DFT results

| Compound | Space group | Case | experiment | Functional | Remark | Result |
|---|---|---|---|---|---|---|
| CdMg3S2Se2 | Cmm2 | - | - | PET-OMat-S (machine-learned potential) | - | bulk modulus 49 GPa |
| PtCo2Si6 | Immm | - | - | r2SCAN | - | density of states within about 0.4 eV of the Fermi level 0.258 states/eV per atom |
| MoSiO4 | Cmmm, no. 65 | F_O center (next to 1 Si), 12.5% F | - | PBE | doubtful: the cells may differ in a second way, such as a distortion that only some of them made, so their differences needn't come from the stated change | density of states within about 0.4 eV of the Fermi level 0.235 states/eV per atom |
| Cd2SSe | R3m | (11-20) surface, 6.4 Å film | - | PBE | - | surface energy 0.33 J/m² |
| Ga3AlP2As2(11-20) surface | R3m, no. 160 | 7.9 Å film | - | PBEsol | - | ionization potential 5.26 eV |
| ScCd3(0001) surface | P6_3/mmc, no. 194 | 12.0 Å film | - | rev-vdW-DF2 | - | calculated band gap 0.00 eV |
| vulcanite (CuTe) | Pmmn, no. 59 | two-dimensional crystal, 3 layers | - | LDA | - | density of states within about 0.2 eV of the Fermi level 0.349 states/eV per atom |
| Fe2SSe | P4mm, no. 99 | - | - | rev-vdW-DF2 | - | lattice constant a 3.614 Å; lattice constant c 5.198 Å; density 5.446 g/cm³; mean distance to the nearest neighbour 2.194 Å; mean spacing of the layers 5.198 Å |
| La2B3C | Amm2, no. 38 | - | - | r2SCAN | - | volume 18.9 Å³ per atom |
| TiNiCu(110) surface | I4mm, no. 107 | 8.9 Å film | - | PBEsol | - | density of states within about 0.2 eV of the Fermi level 0.643 states/eV per atom |
| HfZr3O8 | Pmm2, no. 25 | - | - | PBE0@PBE | - | calculated widest gap near the Fermi level 6.876 eV; calculated gap between filled and empty levels 6.876 eV |
| TaMoN2 | P3m1, no. 156 | V_Mo[0] center (site 2 of 2), 32-atom cell, from the pure elements | - | PBE | - | formation energy 0.60 eV |
| ZrSSe | C2/m | sheet, 2 layers | - | HSE06@PBE | - | calculated smallest direct gap 1.678 eV |
| Ge7C | P3m1, no. 156 | In_Ge center (site 5 of 7), 1 in 28 | - | LDA | doubtful: it includes the strain energy of another functional's geometry | substitution energy 0.93 eV |
| r-BN | - | - | optical gap = 5.95 eV (3-layer polytype, 8 K, micro-photoluminescence) | HSE06 | - | calculated band gap 5.40 eV |
| Hf2ZrCN2 | Imm2, no. 44 | V_C[0] center, 30-atom cell, from the pure elements | - | PET-MAD-S 1.6 (machine-learned potential) | - | formation energy 2.06 eV |
| GeSi13 | R3m, no. 160 | V_Si[0] center (site 10 of 13), 42-atom cell, Si-rich | - | WC | doubtful: it includes the strain energy of another functional's geometry | formation energy 3.38 eV |
| HfOTe(11-20) surface | P3m1, no. 156 | 3.5 Å film | - | PBEsol | - | electron affinity 3.86 eV |
| As4S3Se3 | Cm | sheet, 2 layers | - | HSE06@PBE | doubtful | ionization potential 5.64 eV |
| InGa3As2Sb2(11-20) surface | P3m1, no. 156 | 8.6 Å film | - | r2SCAN | - | ionization potential 5.10 eV |
| Li2TaNbO6 | R-3 | (11-20) surface, 10.4 Å film | - | MACE-MPA-0 (machine-learned potential) | doubtful: the cells may differ in a second way, such as a distortion that only some of them made, so their differences needn't come from the stated change | surface energy 0.87 J/m² |
| LaYNb2O8 | C2, no. 5 | Hf_Nb center (site 2 of 2), 1 in 4 | - | r2SCAN | - | calculated widest gap near the Fermi level 3.877 eV; calculated gap between filled and empty levels 0.000 eV |
| InGa2N3 | P6_3mc, no. 186 | Zn_In center, 1 in 6 | - | PBEsol | - | substitution energy 0.71 eV |
| W2Mo2S5Se3 | Cm | sheet, 2 layers | - | LDA | doubtful | ionization potential 5.25 eV |